According to GGA-PBEsol, monoclinic GaScO3 (C2/m, monoclinic) has an electron effective mass m* of 1.15 mₑ. At the PBE+U level, hexagonal BaCrSi3O9 (P-6c2, hexagonal) shows an average volume per atom of 14 A^3/atom. According to PET-OMat-S (machine-learned potential), orthorhombic SrCaH4 (Pmn21, orthorhombic) has a lowest zone-center optical phonon frequency (negative if imaginary) of 93.81 1/cm. At the GGA-PBE level, ScCrO3 (R3c) (spins alternating (10-10) planes) shows an average volume per atom of 11 A^3/atom. At the GGA-PBE level, cubic calcium ruthenium trioxide (Pm-3m, cubic) (remark: doubtful) shows a D(E) averaged from about 0.2 eV below to about 0.2 eV above EF of 0.433 states/eV per atom. When GeSe (Pnma) is measured, the volume is 22.91 Å³/atom (diffraction). At the DFT-LDA level, rock salt germanium monoselenide shows an average volume per atom of 21 A^3/atom. According to r²SCAN, hexagonal Pb6Se5Te (P-6m2, hexagonal) has a hole effective mass (harmonic mean over directions) of 0.324 mₑ. At the GGA-PBEsol level, tetragonal NaBr2F (P4/mmm, tetragonal) (remark: without LO-TO splitting) shows a top zone-centre optical mode of 286 1/cm. According to PBE+D3(BJ), rhombohedral SbGaNAs (R3m, rhombohedral) has an average volume per atom of 19 A^3/atom. At the SevenNet-l3i5+D3(BJ) (machine-learned potential) level, Ga4PN3 (P-43m) (at 5 GPa) (remark: without LO-TO splitting) shows a top zone-centre optical mode of 571 1/cm. At the GGA-PBEsol level, antifluorite lithium sulphide (Fm-3m, cubic) (-1% biaxial strain in the (001) plane) shows a lowest zone-center optical phonon frequency (negative if imaginary) of 343.6 1/cm, a ⟨ε∞⟩ of 3.977, a direction-averaged n(0) of 1.994 and a ne − no of 0.003. At the r²SCAN level, trigonal MgMnO2 (P3m1, trigonal) (remark: not the ground state; doubtful: so small a gap may close between the k-points) shows a theoretical band gap Eg of 0.1 eV.